Simulation summary

Ga2Ge2O7 [C2/c] by r2SCAN+rVV10 -> net moment 0.00 μB per atom
Y2MgIr2 [Immm] by r2SCAN -> net moment 0.00 μB per atom
Mg2PN3 [Cmc21] by r2SCAN+rVV10 -> net moment 0.00 μB per atom
Ho3S4 [Cmmm] by r2SCAN (remark: 4f moments left out) -> net moment 0.00 μB per atom
Fe3Ni2 [I4/mmm] by r2SCAN -> net moment 1.97 μB per atom [lab value: Fe0.6Ni0.4 (alloy, Fm-3m): saturation moment per atom 1.78 μB (magnetisation)]
SrZn4O5 [P3m1] by r2SCAN -> net moment 0.00 μB per atom
Sn5Te4S [R3m] by HSE06+D3 -> net moment 0.00 μB per atom
Tl2In [Cmmm] by r2SCAN -> net moment 0.00 μB per atom